Calculated properties

Formula & Space group & System & Theory & Result & lab value \\
\hline
GaPtV$_6$ & Pm$\bar{3}$, no. 200 & tin substitutional on gallium ($\mathrm{Sn_{Ga}}$), 1 of 4 replaced & r2SCAN & unit-cell edge length a 4.791 Å; average bond length at the dopant site (12 nearest neighbors) 2.754 Å; relative change in mean atomic volume 1.426 % & - \\
AgNiMg$_2$ & Fm$\bar{3}$m, no. 225 & - & r2SCAN & unit-cell edge length a 6.332 Å & - \\
Zn$_2$PdMg$_5$ & Fmmm, no. 69 & cobalt substitutional on palladium ($\mathrm{Co_{Pd}}$), 1 of 8 replaced & PBEsol & unit-cell edge length a 9.775 Å; b-axis length 9.869 Å; cell length c 12.19 Å; average bond length at the dopant site (10 nearest neighbors) 2.827 Å; relative change in mean atomic volume -0.315 % & - \\
Pd$_4$Zr$_3$Sb$_4$ & I$\bar{4}$2m, no. 121 & - & r2SCAN & unit-cell edge length a 6.347 Å; cell length c 12.52 Å & - \\
InAg$_2$Au$_3$ & P$\bar{6}$m2, no. 187 & - & r2SCAN & unit-cell edge length a 2.997 Å; cell length c 14.15 Å; volumetric mass density 13.90 g/cm3; average nearest-neighbor distance 2.901 Å; shortest interatomic distance d$_{min}$ 2.877 Å & - \\
MgPd9Cu2 & P4/mmm & Zn substituting for Cu, 1 in 8 & r2SCAN & unit-cell edge length a 3.870 Å; cell length c 11.62 Å; average bond length at the dopant site (12 nearest neighbors) 2.728 Å; relative change in mean atomic volume 0.258 % & - \\
trirutile Bi$_2$MgO$_6$ & - & silver substitutional on bismuth ($\mathrm{Ag_{Bi}}$), 1 of 8 replaced & r2SCAN & unit-cell edge length a 4.812 Å; cell length c 9.725 Å; average bond length at the dopant site (6 nearest neighbors) 2.027 Å; relative change in mean atomic volume -1.625 % & - \\
Pt$_2$Sn$_2$S$_5$Se$_3$ & Pm, no. 6 & phosphorus substitutional on sulfur ($\mathrm{P_{S}}$) (site 2 of 5), 1 of 10 replaced & r2SCAN+D3(BJ) & unit-cell edge length a 6.362 Å; b-axis length 3.690 Å; cell length c 11.25 Å; average bond length at the dopant site (3 nearest neighbors) 2.502 Å; relative change in mean atomic volume -1.382 % & - \\
cubic double perovskite TaHoBa$_2$O$_6$ & - & vanadium substitutional on tantalum, 1 of 4 replaced & PBEsol & unit-cell edge length a 8.352 Å; average bond length at the dopant site (6 nearest neighbors) 1.911 Å; relative change in mean atomic volume -1.718 % & - \\
TaNbN2 & P3m1 & Sn substituting for Nb (site 1 of 4), 8.33% Sn & r2SCAN & unit-cell edge length a 2.966 Å; cell length c 22.56 Å; average bond length at the dopant site (6 nearest neighbors) 2.365 Å; relative change in mean atomic volume 1.092 % & - \\
NiCoCaGe$_2$ & I$\bar{4}$m2, no. 119 & iridium substitutional on cobalt ($\mathrm{Ir_{Co}}$), 1 of 5 replaced & PBEsol & unit-cell edge length a 3.971 Å; cell length c 10.18 Å; average bond length at the dopant site (4 nearest neighbors) 2.431 Å; relative change in mean atomic volume 1.297 % & - \\
IrNb & P4/mmm, no. 123 & gallium substitutional on niobium ($\mathrm{Ga_{Nb}}$), 1 of 16 replaced & r2SCAN & unit-cell edge length a 2.863 Å; cell length c 3.842 Å; average bond length at the dopant site (12 nearest neighbors) 2.796 Å; relative change in mean atomic volume -0.555 % & - \\
Ni$_3$AgY$_2$Ge$_4$ & C222, no. 21 & silicon substitutional on germanium ($\mathrm{Si_{Ge}}$) (site 2 of 3), 1 of 12 replaced & PBEsol & unit-cell edge length a 5.742 Å; b-axis length 5.773 Å; cell length c 9.774 Å; average bond length at the dopant site (4 nearest neighbors) 2.293 Å; relative change in mean atomic volume -0.597 % & - \\
α-PbO2-type SnO$_2$ & Pbcn, no. 60 & manganese substitutional on tin ($\mathrm{Mn_{Sn}}$), dopant: Mn, 25% & HSE06 & unit-cell edge length a 4.619 Å; b-axis length 5.626 Å; cell length c 5.115 Å; average bond length at the dopant site (6 nearest neighbors) 1.914 Å; relative change in mean atomic volume -6.109 % & - \\
Ba2ThCu2S5 & C2/m & - & HSE06 & unit-cell edge length a 13.68 Å; b-axis length 4.141 Å; cell length c 9.456 Å; volumetric mass density 5.460 g/cm3; average nearest-neighbor distance 2.547 Å; angle between the a and c axes of the conventional cell 115.6 ° & a = 13.562, b = 4.116, c = 9.355 Å (100 K, X-ray diffraction, on the paper's own axes) \\
GeSi$_7$ & Pmma, no. 51 & aluminum substitutional on silicon ($\mathrm{Al_{Si}}$) (site 4 of 5), 1 of 28 replaced & r2SCAN & unit-cell edge length a 3.878 Å; b-axis length 7.703 Å; cell length c 11.03 Å; average bond length at the dopant site (4 nearest neighbors) 2.440 Å; relative change in mean atomic volume 0.852 % & - \\